First-principles data

1. LiCuO2 (P63mc): r2SCAN meta-GGA magnetic moment 0.00 μB per atom
2. RhPd2Be2 intermetallic (#139): r2SCAN meta-GGA G 79 GPa, modulus of elasticity in tension 210 GPa
3. sodium orthotantalate (Na3TaO4) (#13): r2SCAN meta-GGA mass density 5.42 g/cc, decomposition energy ΔE_d (compound minus competing phases) -95 meV/atom, cohesive energy 5.33 eV/atom
4. YAuZn intermetallic (#44): r2SCAN meta-GGA G 23 GPa, modulus of elasticity in tension 64 GPa
5. Rh3Tl2Pb intermetallic (#191): DFT (PBEsol) enthalpy of formation -0.01 eV/atom
6. ZrIrSi (Pnma), no spin: DFT (PBE) enthalpy of formation -1.12 eV/atom
7. potassium vanadium trifluoride (KVF3) (#140): r²SCAN+U volume 14.1 Å^3/atom; vs measured: KVF3 (Pm-3m): volume 14.10 Å³/atom (diffraction)
8. Rh3Pt2In6 intermetallic (#123): DFT (PBE) enthalpy of formation -0.38 eV/atom
9. BeClF (#33): AFQMC on cohesion (against r²SCAN) cohesive energy correction ΔE_coh from AFQMC -0.03 eV/atom
10. K2AgAsBr6 (#225): HSE06 hybrid DFT calculated E_gap 1.31 eV
11. GdRhPd5Bi intermetallic (#123): r2SCAN meta-GGA G 50 GPa, modulus of elasticity in tension 134 GPa
12. neptunium vanadium boride (NpVB4) (#55): r2SCAN meta-GGA (remark: the magnetic order is undecided) absolute spin polarisation at the Fermi level 77 %
13. In2Te2Se (Imm2): r²SCAN+rVV10 bulk modulus 25 GPa
14. manganese palladium phosphide (MnPdP) (#189): r2SCAN meta-GGA volume 14.5 Å^3/atom
15. SD-Li2PO2N: DD-r²SCANH calculated E_gap 9.54 eV
16. NiScAsO6 (#149), compare: mixture: PBEsol against the same mixture PBEsol energy relative to the mixture of competing phases -108 meV/atom
17. silver fluoride (Ag2F5) (#12): r2SCAN meta-GGA enthalpy of formation -1.24 eV/atom
18. Ca7Hg3N2 (Cmmm): r2SCAN meta-GGA volume 23.8 Å^3/atom
19. platinum tin antimonide (Pt2Sn3Sb3) (#148): r2SCAN meta-GGA upper d-band edge (occupied states) -2.27 eV
20. Mn2Au5 intermetallic (#12): DFT (PBE) volume 17.0 Å^3/atom; vs measured: volume 16.67 Å³/atom (diffraction)
21. thallium manganese fluoride (TlMnF4) (#15): r²SCAN+U volume 15.1 Å^3/atom
22. titania (TiO2) (#12): r2SCAN meta-GGA mass density 3.74 g/cc, decomposition energy ΔE_d (compound minus competing phases) 64 meV/atom, cohesive energy 6.72 eV/atom; vs measured: TiO2 (rutile, P42/mnm): cohesive energy 6.6 eV per atom; TiO2 (tetragonal): density 4.26 g/cm³ (colourless tetragonal form)
23. Sr6Bi2AsN (#225): r²SCAN+rVV10 mass density 5.17 g/cc, cohesive energy 3.56 eV/atom
24. Ca2(CN2)Te (#10): r²SCAN+rVV10 enthalpy of formation -1.29 eV/atom